PBE+U gives CsBiFe2O5 (space group P2/c) a magnetic moment per atom of 0.00 μB/atom.

r2SCAN gives Y2PtSn (space group Amm2) (spin-unpolarized) a calculated E_g of 0.00 eV.

r2SCAN predicts that CsCrO2 (space group I-4) has a magnetic moment per atom of 0.75 μB/atom.

r2SCAN predicts that Mn6PtGa (space group P4/mmm) has a magnetic moment per atom of 0.94 μB/atom.

r2SCAN+U predicts that NaMgFeF6 (space group Pm) has a site magnetic moment (max.) of 4.07 μ_B, a magnetisation μ_0M of 0.00 T and an energy of the lowest non-ferromagnetic order relative to the ferromagnetic state of -41 meV per magnetic atom.

PBEsol predicts that K2MnCl6 (space group Fm-3m) has a frontier d-band width W of 0.38 eV, a dominant hopping parameter t for the frontier d bands of 0.044 eV and a variation in orbital energy among the frontier d orbitals of 0.00 eV.

r2SCAN gives Mo2SeI2 (space group P1) (spin-unpolarized) a formation enthalpy of -0.47 eV atom⁻¹.

DD-r2SCANH with spin-orbit coupling gives CsInTe2 (space group I4/mcm) a difference between the lowest direct and fundamental band gaps (E_dir − E_g) in DD-r2SCANH of 0.74 eV.

r2SCAN predicts that Zn2InCr3O8 (space group C2) has a spin polarisation of the current along its most favourable direction of 0.0 %, a largest altermagnetic splitting between spin-up and spin-down bands of 0.00 eV, an average altermagnetic spin splitting of 0.000 eV and an energy by which the lowest altermagnetic ordering is favored over its best non-AM competitor of -0.4 meV per magnetic atom.

When Cs2SnI2Cl2 (I4/mmm) is measured, the optical gap is 2.62 eV. evGW0 predicts that Cs2SnI2Cl2 (space group Fmm2) has a calculated E_g of 2.73 eV.

r2SCAN gives KBr·2H2O (space group I-42d) a formation enthalpy of -1.25 eV atom⁻¹.

r2SCAN+rVV10 gives chalcopyrite CdSiSb2 a mean atomic volume of 29.9 Å3/atom.

r2SCAN predicts that CsFeO2 (space group I-42d) has a formation enthalpy of -1.79 eV atom⁻¹.

r2SCAN gives DyRhP (space group P-6m2) a calculated density of 8.91 g cm⁻³, an E_hull (compound itself excluded from the hull) of 40 meV per atom and a Fermi-level density of states of 0.52 per eV per atom.

r2SCAN predicts that Sr2CaTeO6 (space group C2/m) has a calculated density of 5.23 g cm⁻³, an E_hull (compound itself excluded from the hull) of 6 meV per atom and a cohesive energy per atom of 5.11 eV atom⁻¹.

PBEsol, fully quasi-harmonic gives SrCd2Si2 (space group I4/mmm) a fully quasi-harmonic average linear thermal expansivity at 300 K using the PBEsol functional of 19.1 10⁻⁶/K.